First-principles data

compound	space group	system	theory	remark	result	lab value
ScGe2SbTe5	P3m1, #156	-2% biaxial strain in the (0001) plane	rev-vdW-DF2	-	strain-induced change in total energy 6.315 meV atom⁻¹; average in-plane stress (σxx + σyy)/2 (tensile > 0) -1.770 GPa	-
YRu3Si2	P6/mmm	-1% biaxial strain in the (0001) plane	PET-OMAD-S (machine-learned potential)	-	strain-induced change in total energy 1.945 meV atom⁻¹; average in-plane stress (σxx + σyy)/2 (tensile > 0) -2.050 GPa	-
MnTe	P63/mmc	+2% biaxial strain in the (11-20) plane	WC	-	average Fermi velocity 3.311 10⁵ m/s; max. atomic spin moment ms 3.845 Bohr magnetons	MnTe (P63/mmc): ordered moment = 4.62 μB (for Mn, at 2 K, by neutron diffraction, on a single crystal)
MoWSe4	P-6m2, #187	-	PBE	-	calculated band gap Eg 0.79 eV	Mo0.5W0.5Se2 (monolayer, P63/mmc): optical gap = 1.63 eV (monolayer, 12 K, photoluminescence)
Mn4Y3LaO12	P-42m, #111	-	PBE+U	-	magnetic moment 0.80 μ_B/atom	-
Fe6Co5Ni	Pmmm	-	EAM (force field)	-	incompressibility 177 GPa	-
SnSi3O8	Immm	-3% biaxial strain in the (010) plane	PBEsol	-	average volume per atom 8.5 Å³/atom	-
AuMn	Pm-3m	-	PBEsol	not the ground state	electronic density of states near the Fermi level (within about 0.2 eV) 0.638 states/eV per atom; average Fermi velocity 5.827 10⁵ m/s; spin polarisation near the Fermi level -50.38 %; max. atomic spin moment ms 3.808 Bohr magnetons; orientationally averaged unscreened plasma frequency 7.123 eV; ρ0λ averaged over transport directions 7.811 10⁻¹⁶ Ω m²	AuMn (CsCl type, tetragonally distorted at room temperature, P4/mmm): ordered moment = 4.6 μB (for Mn, extrapolated to 0 K)
zinc-blende GaP	F-43m	-	LDA	without LO-TO splitting	maximum zone-center phonon frequency (no LO-TO splitting) 369 cm⁻¹	highest zone-centre phonon = 364.8 cm⁻¹ (far-infrared ellipsometry)
ZnMgO2	Cm, #8	+2.4% uniaxial strain along [010]	HSE06@PBE	-	calculated smallest direct gap 3.625 eV	ZnMgO2 (alloy, P63mc): band gap = 4.5 eV (film)
SnSi7	P3m1, #156	+2% biaxial strain in the (0001) plane, other dimensions held	PET-MAD-S 1.6 (machine-learned potential)	-	strain-induced change in total energy 10.31 meV atom⁻¹; average in-plane stress (σxx + σyy)/2 (tensile > 0) 3.607 GPa	-
wurtzite AlN	P63mc	-	r²SCAN	-	calculated band gap Eg 4.88 eV	band gap = 6.09 eV (wurtzite, single crystal, 10 K, spectroscopic ellipsometry and photoluminescence)